Computed values

When Co2FeB2 in P4/mbm is calculated with OFR2, the mean density of states in a window of roughly ±0.2 eV centred on E_F is 0.927 states/eV per atom, the spin polarisation in the vicinity of the Fermi level is -26.61 % and the largest on-site spin moment is 1.982 Bohr magnetons.

We ran TASK on C10H14FeN4O12 in P-1 (at 4 GPa) and found that its largest on-site spin moment is 3.894 Bohr magnetons.

We ran HSE06@PBE on Ga4Al3As7 in C2 (C2 order with 48% unlike pairs) and found that its calculated minimum direct band gap is 1.784 eV.

We ran PBEsol on Rb2AuBi in Cmcm and found that its E_f is -0.38 eV per atom.

When HfTi3Si4 in Pmmm is calculated with LDA (VWN), the mean density of states in a window of roughly ±0.2 eV centred on E_F is 0.579 states/eV per atom.

When InAsS2 in R-3m is calculated with HSE06, the calculated bandgap energy is 0.00 eV.

We ran DD-RSH-CAM on Pb3In4O9 in R32 and found that its calculated bandgap energy is 3.38 eV.

When La4In5Te13 in Pbam is calculated with r2SCAN+D4, the E_f is -1.06 eV per atom.

When CS2 in P42/mnm (at 0.5 GPa) is calculated with PBEsol+D3(BJ), the bulk modulus is 11 GPa.

We ran HSE06 on HfZrTi2Nb4Ge4 in Amm2 (at 16 GPa) and found that its mean density of states in a window of roughly ±0.4 eV centred on E_F is 0.362 states/eV per atom.

When C28H26N4S4 in P-1 (at 1.5 GPa) is calculated with MVS, the calculated bandgap energy is 0.84 eV.

When NbSnS2Se2 in C2/m is calculated with r2SCAN+D3(BJ), the E_f is -0.75 eV per atom.

We ran WC on Ta4Mo3Ir in Pmmm and found that its mean density of states in a window of roughly ±0.2 eV centred on E_F is 0.567 states/eV per atom.

When YBiO2Se in Cmcm (+2.4% biaxial strain in the (100) plane) is calculated with PBEsol (remark: doubtful), the average electron effective mass is 0.50 m_e.

When C7H8O in P21 is calculated with DD-PBE0, the calculated bandgap energy is 6.51 eV.

We ran PET-MAD-S 1.6 (machine-learned potential) on Nb4Cu3 in P6/mmm and found that its bulk modulus is 170 GPa.

We ran HISS on Ni8Al in I4/mmm (remark: doubtful) and found that its volume is 11.5 Å³ per atom.

When TiPt2Se6 in C2/m (on the lattice of SnPt2Se6) is calculated with r2SCAN+D3(BJ), the average nearest-neighbour interatomic distance is 2.537 Å and the average nearest-neighbor distance at the 6-coordinate Ti site is 2.595 Å.

When GaAsO4 (gallium orthoarsenate) in C2221 is calculated with r2SCAN, the volume is 14.8 Å³ per atom. Measurements on GaAsO4 (P3121) find a volume of 13.61 Å³/atom (173 K, diffraction).

We ran optB88-vdW on ZrTaSn2S8 in P2/m (+1.2% biaxial strain in the (100) plane) and found that its mean density of states in a window of roughly ±0.4 eV centred on E_F is 0.221 states/eV per atom.

We ran rVV10 on C12H11Cl3CoN6 in P-1 (at 2 GPa) and found that its largest on-site spin moment is 2.328 Bohr magnetons.

We ran PBEsol+DMFT on PdS2O5 in C2/c and found that its max. long-lived d moment (PM state) is 0.013 Bohr magnetons and its max. instantaneous d moment is 0.794 Bohr magnetons.

We ran PET-OMat-S (machine-learned potential) on InAl6BN8 in P3m1 (remark: without LO-TO splitting) and found that its highest Γ-point phonon frequency is 1115 cm^-1.

When Ti5Cu4Al in P4/mmm (on the lattice of Ti5Ru4Al) is calculated with r2SCAN+rVV10, the mean density of states in a window of roughly ±0.2 eV centred on E_F is 0.644 states/eV per atom, the spin polarisation in the vicinity of the Fermi level is -7.04 % and the largest on-site spin moment is 0.665 Bohr magnetons.